Within r2SCAN, cubic ScF$_3$ is found to have a calculated band gap of 6.97 eV.
SnHfSiO$_6$ (P2, #3) (+2% axial strain along [010] at fixed cross-section) was studied in r2SCAN (remark: doubtful: it includes the strain energy of another functional's geometry), where its energy relative to the unstrained cell equals 3.069 meV/atom.
BaCaNb$_2$O$_6$ (P4/mmm, #123) (+0.75% (110) biaxial strain) was studied in PET-OMat-S (machine-learned potential), where its energy relative to the unstrained cell equals 1.213 meV/atom and its mean in-plane stress, positive in tension equals 1.906 GPa.
cubic SrTiO$_3$ was studied in PW91, where its Poisson's ratio (Hill average) equals 0.237, its longitudinal speed of sound in a polycrystal equals 7.972 km/s, its transverse speed of sound in a polycrystal equals 4.681 km/s and its elastic Debye temperature equals 671.4 K. As measured, it has a Poisson's ratio of 0.236, a longitudinal speed of sound of 8.03 km/s (perovskite, isotropic aggregate), a transverse speed of sound of 4.77 km/s (perovskite, isotropic aggregate value) and a Debye temperature of 433 K (oxygen-deficient, n-type).
fcc Ta was studied in PBEsol, where its density equals 16.52 g/cm³, its mean distance to the nearest neighbour equals 2.952 Å, its lattice constant a equals 4.174 Å and its mean distance from the Ta site to its 12 nearest neighbours equals 2.952 Å. When Ta (bcc, Im-3m) is measured, the density is 16.65 g/cm³.
InGaN$_2$ (P3m1, #156) (+2.4% (0001) biaxial strain) was studied in PBEsol, where its volume equals 13.8 Å³ per atom.
PtSn4-type IrSn$_4$ (+1.5% (001) biaxial strain) was studied in PBE, where its calculated band gap equals 0.00 eV. When unstrained IrSn4 (I41/acd) is measured, the band gap is 0 eV (a metal, no gap).
Within PBEsol, NiAs-type CrSb (P6$_3$/mmc, #194) (external pressure of 5 GPa) is found to have a change in volume of -4.616 %.
Mo2Rh3 (P-3m1) (at 15 GPa) was studied in PBE, where its density of states within about 0.2 eV of the Fermi level equals 1.202 states/eV per atom.
Within PBE, SiGe (Imm2, #44) is found to have a lattice constant a of 3.961 Å, a lattice constant b of 3.966 Å, a lattice constant c of 16.76 Å, a density of 3.812 g/cm³ and a mean distance to the nearest neighbour of 2.410 Å.
Within PBEsol, a sheet of WSnS4 is found to have a work function of 5.55 eV.
Within PBE, CdTe (P6$_4$22, #181) (-1% axial strain in the [0001] direction) is found to have a calculated band gap of 0.00 eV. As measured, unstrained CdTe (β, F-43m) has a band gap of 1.44 eV (300 K).
Sr$_2$NbSnO$_6$ (P4/mmm, #123) was studied in PBEsol, where its volume equals 13.4 Å³ per atom.
Sn$_2$CGe (Pmm2, #25) was studied in PBEsol, where its volume equals 21.2 Å³ per atom.
Ti3V3Tl2C2 (P-4m2) was studied in PET-OMat-S (machine-learned potential), where its bulk modulus equals 150 GPa.
Sr2MgReSe6 (Fm-3m) was studied in MACE-MPA-0 (machine-learned potential), where its formation energy equals -0.84 eV per atom.
Within LDA, Pb$_2$InN (Cmcm, #63) is found to have a volume of 22.1 Å³ per atom.
fluorite-type PtIn$_2$ (+1% (001) biaxial strain) was studied in r2SCAN, where its density of states within about 0.2 eV of the Fermi level equals 0.369 states/eV per atom, its mean Fermi velocity equals 11.72 10⁵ m/s, its energy relative to the unstrained cell equals 1.724 meV/atom and its mean in-plane stress, positive in tension equals 1.269 GPa.
NbBi$_2$O$_6$ (Pbca, #61) (external pressure of 20 GPa) was studied in r2SCAN, where its calculated band gap equals 0.00 eV.
TeMoO6 (P21/m) (on the lattice of WMoO6) was studied in rev-vdW-DF2, where its mean distance to the nearest neighbour equals 1.832 Å and its mean distance from the Te site to its 5 nearest neighbours equals 1.948 Å.
Within PBEsol, B2 CoFe is found to have an elastic constant C44 of 149.4 GPa and a largest spin moment on one atom of 2.719 μB. In experiments on it, the ordered moment is 3 μB (CuZn type, for Fe, ordered state).
CuAu (P4/mmm, #123) (at the lattice parameters of CuIn) was studied in PBEsol+D3(BJ) (remark: doubtful), where its mean Fermi velocity equals 9.322 10⁵ m/s.
Within PBE, WGeSi (I4mm) is found to have a volume of 14.6 Å³ per atom.
SnGe2SiO8 (Imm2) (-1.5% biaxial strain in the (100) plane) was studied in rigid-ion Morse (force field), where its volume equals 9.6 Å³ per atom.
Within r2SCAN, LuYZrTa (Pmm2, #25) (-0.75% (001) biaxial strain) is found to have a volume of 24.5 Å³ per atom.
Within AM05, MgSiN2 (R3m) (-3% biaxial strain in the (0001) plane) is found to have a calculated band gap of 1.47 eV. Experimentally, unstrained MgSiN2 (wurtzite-type superstructure, orthorhombic, Pna21) has a band gap of 5.6 eV (powder, X-ray absorption and emission spectroscopy).
Cd$_4$GeSiO$_8$ (I-4, #82) was studied in RPBE, where its calculated smallest direct gap equals 1.533 eV.
Within PET-OMAD-S (machine-learned potential), YTiZr$_2$ (P3m1, #156) (-1.5% (0001) biaxial strain) is found to have an energy relative to the unstrained cell of 4.671 meV/atom and a mean in-plane stress, positive in tension of -2.265 GPa.
LuTl$_3$ (Pm-3m, #221) was studied in MACE-MPA-0 (machine-learned potential), where its volume equals 26.4 Å³ per atom. In the lab, it shows a volume of 25.18 Å³/atom (diffraction).
Mg$_4$MnO$_5$ (R-3m, #166) (+1.6% axial strain in the [0001] direction) was studied in PBEsol+U, where its net magnetic moment equals 0.50 μB per atom.
Within r2SCAN, Mn2Fe3PtNi4 (P4mm) is found to have a net magnetic moment of 1.98 μB per atom.
ScIn$_2$P$_2$Bi (P-6m2, #187) was studied in PBE+D3(BJ), where its density of states within about 0.2 eV of the Fermi level equals 0.600 states/eV per atom.